* Cs₂CaZn₂S₄ (C2/m), +1% uniaxial deformation along [010]: HSE06 atomic volume 27.2 A^3/atom
* Fe4Ni3Pt2 (Imm2): PET-OMat-S (machine-learned potential) atomic volume 12.5 A^3/atom
* fcc gold, biaxially strained by -1.5% in the (111) plane: LDA atomic volume 16.4 A^3/atom [lab value: unstrained Au (Fm-3m): volume = 16.88 Å³/atom (293 K, diffraction)]
* beta-Ga2O3 (C2/m): LDA atomic volume 10.4 A^3/atom [lab value: volume = 10.44 Å³/atom (273 K, diffraction)]
* ordered Zn₀.₅Hg₀.₅S₀.₂₅Se₀.₇₅ (P3m1): GAM atomic volume 27.6 A^3/atom
* Pd₂Ag₃ (R-3m): SevenNet-l3i5 (machine-learned potential) atomic volume 16.9 A^3/atom
* Au2InBi (P4/mmm), -1.5% uniaxial strain along [100]: HSEsol (remark: doubtful: the k-mesh, or the interpolation on it, may be too coarse) atomic volume 23.8 A^3/atom
* ScAuIn₅ (P4/mmm), -2% uniaxial deformation along [001]: PBEsol atomic volume 22.8 A^3/atom
* epsilon-iron monosilicide (P2₁3), +3% uniaxial deformation along [110]: r2SCAN atomic volume 10.9 A^3/atom
* MgPd3Cu2 (P-3m1): r2SCAN-L atomic volume 14.1 A^3/atom
* Mg₅In (Amm2): PBEsol atomic volume 22.5 A^3/atom
* krypton (Fm-3m): rVV10 atomic volume 42.2 A^3/atom
* IrPt₅ (C2/m), under 16 GPa: HSE06 atomic volume 14.2 A^3/atom
* MoRu₈ (I4/mmm): r2SCAN atomic volume 13.8 A^3/atom
* SiCl3 (R-3), -2.4% biaxial strain in the (0001) plane: PET-MAD-S 1.6+D3(BJ) (machine-learned potential) atomic volume 27.4 A^3/atom
* Mg₂Hg₃Zn₂Te₇ (R3m), biaxially strained by -2.25% in the (10-10) plane: PBEsol atomic volume 31.6 A^3/atom
* Sr₂CrNbO₆ (Fm-3m), spin-restricted: r2SCAN atomic volume 12.0 A^3/atom
* SrAgAs (P-6m2): PBEsol atomic volume 24.5 A^3/atom [lab value: SrAgAs (P63/mmc): volume = 24.55 Å³/atom (diffraction)]
* NbFe₆Ge₄Si₂ (P6/mmm): HSE12s (remark: doubtful: this method may have relaxed the cell to another structure than the given one) atomic volume 14.4 A^3/atom
* K2LaSbTe3S (Pm): HSE06 atomic volume 35.6 A^3/atom
* Fe₇Al₂ (P-3m1), under 10 GPa: PBEsol atomic volume 10.7 A^3/atom
* ordered GeS₀.₂₅Se₀.₇₅ (Pm), +1% uniaxial deformation along [010]: rev-vdW-DF2 atomic volume 23.0 A^3/atom
* AlMo₃ (Fm-3m): SCAN atomic volume 15.2 A^3/atom
* MnFe₄Al₃ (P4/mmm), -1% uniaxial deformation along [001]: LDA (remark: doubtful) atomic volume 10.8 A^3/atom
* InGeS₃ (P-31m): vdW-DF3-opt2 atomic volume 22.4 A^3/atom
* Fe₅Co₂Ni₅ (C2/m): MACE-MPA-0 (machine-learned potential) atomic volume 11.4 A^3/atom
* Rb₂Cu₂TiS₄ (P4₂/mcm), biaxially strained by +1% in the (001) plane: PET-OMat-S (machine-learned potential) atomic volume 23.9 A^3/atom [lab value: unstrained Rb2Cu2TiS4 (P42/mcm): volume = 22.95 Å³/atom (153 K, diffraction)]
* sodium hydrogen difluoride (R-3m): N12 atomic volume 11.7 A^3/atom [lab value: volume = 11.98 Å³/atom (diffraction)]
* niobium trialuminide (Pmm2): r2SCAN atomic volume 16.2 A^3/atom
* CoAl₂SO₈ (Cmmm), biaxially strained by -1.6% in the (001) plane: r2SCAN atomic volume 8.2 A^3/atom
* Ru3Ge (Pm-3m): PBEsol atomic volume 13.6 A^3/atom
* zinc-blende Si₀.₅Ge₀.₅ (F-43m), +1% uniaxial deformation along [001]: HSE06 atomic volume 21.4 A^3/atom